Simulation summary

Within AM05, a neutral vacancy on the selenium sublattice (V_Se) (next to 1 Ga and 3 Li) in lithium gallium selenide (LiGaSe2) [No. 160] (28-atom cell) is found to have a calculated widest DOS gap near the Fermi level EF of 0.685 eV and a calculated HOMO-LUMO gap of 0.685 eV. Experimentally, LiGaSe2 (Pna21) has a band gap of 3.66 eV (at 80 K, from the optical absorption edge, on a single crystal).
Potassium-site mercury (Hg_K) in rubidium potassium aluminum fluoride (Rb2KAlF6) [No. 225] (1 in 4) was studied in r²SCAN+D3(BJ), where its calculated widest DOS gap near the Fermi level EF equals 3.923 eV and its calculated HOMO-LUMO gap equals 0.762 eV.
Antimony-site germanium (Ge_Sb) in Al4PAs2Sb [No. 160] (1 in 4) was studied in HSE06 hybrid DFT, where its calculated widest DOS gap near the Fermi level EF equals 0.684 eV and its calculated HOMO-LUMO gap equals 0.000 eV.
Within HSE06@PBE, gallium aluminum nitride (GaAl2N3) [No. 36] is found to have a calculated widest DOS gap near the Fermi level EF of 4.725 eV and a calculated HOMO-LUMO gap of 4.725 eV. In the lab, GaAl2N3 (alloy, P63mc) shows a band gap of 4.87 eV (film, optical transmittance and reflectance).
A neutral vacancy on the nitrogen sublattice (V_N) (site 2 of 2) in BN [No. 187] (36-atom cell) was studied in B3LYP, where its calculated widest DOS gap near the Fermi level EF equals 3.331 eV, its calculated HOMO-LUMO gap equals 1.234 eV, its net spin magnetic moment per cell equals 1 Bohr magnetons and its largest on-site spin moment equals 0.102 Bohr magnetons. Experiment gives undoped BN (P-6m2) an optical gap of 6.04 eV (deep-UV cryogenic micro-photoluminescence of the exciton).
Within DFT-LDA, neutral interstitial phosphorus (P_i) in gallium phosphide (GaP) [No. 166] (28-atom cell) is found to have a calculated widest DOS gap near the Fermi level EF of 0.242 eV and a calculated HOMO-LUMO gap of 0.000 eV. In the lab, GaP (F-43m) shows a band gap of 2.25 eV (p-type).
Germanium-site indium (In_Ge) (site 2 of 3) in Ge3BrI5 [No. 156] (16.7% In) was studied in r²SCAN+rVV10, where its calculated widest DOS gap near the Fermi level EF equals 0.333 eV and its calculated HOMO-LUMO gap equals 0.000 eV.
A neutral selenium antisite on the sulfur site (Se_S) (site 2 of 2) in Zn2SSe [No. 160] (32-atom cell) was studied in r2SCAN meta-GGA, where its calculated widest DOS gap near the Fermi level EF equals 2.023 eV and its calculated HOMO-LUMO gap equals 2.023 eV.
hafnium zirconium titanium oxide (Hf2ZrTiO8) [No. 65] was studied in B3LYP, where its calculated widest DOS gap near the Fermi level EF equals 4.530 eV and its calculated HOMO-LUMO gap equals 4.530 eV.
Within DFT-LDA, hafnium-site yttrium (Y_Hf) in HfSiC2 [No. 160] (under +2.25% of biaxial strain in the (0001) plane (on the ordered crystal's own axes), 1 in 7) is found to have a calculated widest DOS gap near the Fermi level EF of 1.014 eV and a calculated HOMO-LUMO gap of 0.000 eV.
The neutral fluorine interstitial (F_i) in HInO2 [No. 31] (32-atom cell) was studied in HSE06+D3(BJ), where its calculated widest DOS gap near the Fermi level EF equals 1.683 eV, its calculated HOMO-LUMO gap equals 1.669 eV, its net spin magnetic moment per cell equals 1 Bohr magnetons and its largest on-site spin moment equals 0.337 Bohr magnetons. When HInO2 (Pmn21) is measured, the optical gap is 3.7 eV (at an unstated temperature, by diffuse reflectance, on a powder).
Within DFT (PBE), Sr2ZrSnO6 [I4/m] is found to have a calculated widest DOS gap near the Fermi level EF of 3.841 eV and a calculated HOMO-LUMO gap of 3.841 eV.
AlGa2PAs2 [No. 156] was studied in PBE+D3, where its calculated widest DOS gap near the Fermi level EF equals 1.142 eV and its calculated HOMO-LUMO gap equals 1.142 eV.
An isolated sheet of hafnium sulfide (HfS3) was studied in HSE06 hybrid DFT, where its calculated widest DOS gap near the Fermi level EF equals 1.938 eV and its calculated HOMO-LUMO gap equals 1.938 eV.
barium strontium titanium oxide (BaSrTi2O6) [No. 107] was studied in HSE06 hybrid DFT, where its calculated widest DOS gap near the Fermi level EF equals 3.263 eV and its calculated HOMO-LUMO gap equals 3.263 eV. Measurements on Ba0.5Sr0.5TiO3 (alloy, Pm-3m) find an optical gap of 3.96 eV (film).
Within HSE06 hybrid DFT, spinel Mg2SiO4 is found to have a calculated widest DOS gap near the Fermi level EF of 6.917 eV and a calculated HOMO-LUMO gap of 6.917 eV. Experimentally, Mg2SiO4 (forsterite, Pnma) has a band gap of 8.7 eV (300 K, normal-incidence specular reflectance).
Gallium-site silicon (Si_Ga) in GaInAlPSb2 [No. 4] (1 in 4) was studied in mBJ, where its calculated widest DOS gap near the Fermi level EF equals 0.657 eV and its calculated HOMO-LUMO gap equals 0.000 eV.
Substitutional gallium (Ga_Si) (site 2 of 4) in Si [No. 217] (1 in 46) was studied in PBE0, where its calculated widest DOS gap near the Fermi level EF equals 1.400 eV, its calculated HOMO-LUMO gap equals 0.926 eV, its net spin magnetic moment per cell equals 1 Bohr magnetons and its largest on-site spin moment equals 0.110 Bohr magnetons. In the lab, undoped Si (cubic, Fd-3m) shows a band gap of 1.12 eV (298 K).
A neutral S vacancy in a sheet of ZrSSe (36-atom cell) was studied in r2SCAN meta-GGA, where its calculated widest DOS gap near the Fermi level EF equals 1.172 eV and its calculated HOMO-LUMO gap equals 0.000 eV.
Within DFT (PBE), ilmenite NbLiO3 is found to have a calculated widest DOS gap near the Fermi level EF of 3.963 eV and a calculated HOMO-LUMO gap of 3.963 eV. In the lab, NbLiO3 (R3c) shows a band gap of 4.0 eV (approximate value).
Within PBE0@PBE, oxygen-site nitrogen (N_O) (site 3 of 3) in Al4CO4 [No. 36] (1 in 16) is found to have a calculated widest DOS gap near the Fermi level EF of 2.727 eV, a calculated HOMO-LUMO gap of 2.725 eV, a net spin magnetic moment per cell of 1 Bohr magnetons and a largest on-site spin moment of 0.218 Bohr magnetons.
Within GFN1-xTB (tight binding), a neutral S-on-Se antisite (site 1 of 3) in Mo2SSe3 [P3m1] (24-atom cell) (remark: doubtful: it relaxed to a cell whose proportions differ from the given one's by over 8%) is found to have a calculated widest DOS gap near the Fermi level EF of 0.838 eV and a calculated HOMO-LUMO gap of 0.838 eV.
A neutral cadmium antisite on the zinc site (Cd_Zn) (site 1 of 3) in magnesium cadmium zinc oxide (MgCd2Zn3O6) [No. 8] (36-atom cell) was studied in HSE03, where its calculated widest DOS gap near the Fermi level EF equals 1.748 eV and its calculated HOMO-LUMO gap equals 1.748 eV.
Within HSE06@PBE, a neutral C-on-Si antisite (site 4 of 5) in SnSi5C6 [P3m1] (48-atom cell) is found to have a calculated widest DOS gap near the Fermi level EF of 1.369 eV and a calculated HOMO-LUMO gap of 1.369 eV.